First-principles data

[GGA-PBEsol] cubic CaMgAgY (space group F-43m), +2.4% strain applied along the [110] axis: atomic volume = 25.5 Å³ per atom
[optB88-vdW] orthorhombic Cd2ZnSeTe2 (space group Imm2): atomic volume = 31.4 Å³ per atom
[r²SCAN] rhombohedral ordered In0.75Al0.25P0.25As0.75 (space group R3m), +1.5% strain applied along the [1-100] axis: atomic volume = 26.5 Å³ per atom
[vdW-DF2] orthorhombic La3YAs4 (space group Cmmm): atomic volume = 30.6 Å³ per atom
[GGA-PBEsol] orthorhombic CaLaPtCu (space group Amm2): atomic volume = 23.4 Å³ per atom
[LDA] tetragonal BeLiAgGeS4 (space group I-4): atomic volume = 18.0 Å³ per atom
[GAM] tetragonal Zr4PdAg (space group P4/mmm): atomic volume = 21.4 Å³ per atom
[r2SCAN+D3(BJ)] monoclinic Sc2InN (space group C2/m): atomic volume = 16.8 Å³ per atom
[SevenNet-l3i5 (machine-learned potential)] hexagonal La2Ni2GeAs (space group P-6m2): atomic volume = 21.0 Å³ per atom
[TM] tetragonal ScHf2Pt3 (space group P4/mmm): atomic volume = 17.9 Å³ per atom
[AM05] YZrIn4 (space group F-43m): atomic volume = 22.9 Å³ per atom
[r²SCAN] InGa6P7 (space group R3m), at 6 GPa: atomic volume = 19.7 Å³ per atom
[r²SCAN] monoclinic Sc2GaZr3N6 (space group C2/m): atomic volume = 11.5 Å³ per atom
[MACE-MPA-0 (machine-learned potential)] tetragonal Hf2Ga (space group I4/mcm): atomic volume = 19.6 Å³ per atom; vs observed: volume = 19.74 Å³/atom (diffraction)
[optPBE-vdW] trigonal PtAg (space group P-3m1): atomic volume = 16.7 Å³ per atom
[r²SCAN] tetragonal ScRhPt2 (space group P4/mmm), +2% strain applied along the [100] axis: atomic volume = 15.5 Å³ per atom
[r2SCAN+rVV10] Ca2Ni3As (space group R-3m): atomic volume = 15.6 Å³ per atom
[PET-OMAD-S (machine-learned potential)] trigonal GeHgS2 (space group P-3m1): atomic volume = 21.6 Å³ per atom
[r2SCAN+D3(BJ)-ATM] rhombohedral BaSnO3 (space group R-3): atomic volume = 16.1 Å³ per atom; vs observed: BaSnO3 (Pm-3m): volume = 13.87 Å³/atom (diffraction)
[r2SCAN+SOC] Cu10SnGe (space group C2/m): atomic volume = 12.6 Å³ per atom
[HSE] tetragonal AlTlSb2 (space group I-42d): atomic volume = 32.8 Å³ per atom
[GGA-PBEsol] tetragonal ordered CsBa0.75Sr0.25Bi (space group I-42m): atomic volume = 51.7 Å³ per atom
[r²SCAN] orthorhombic Y2GeO5 (space group Cmc21): atomic volume = 13.4 Å³ per atom; vs observed: Y2GeO5 (C2/c): volume = 14.09 Å³/atom (300 K, diffraction)
[BEEF-vdW] orthorhombic RaBe2AsP (space group Cmcm): atomic volume = 19.9 Å³ per atom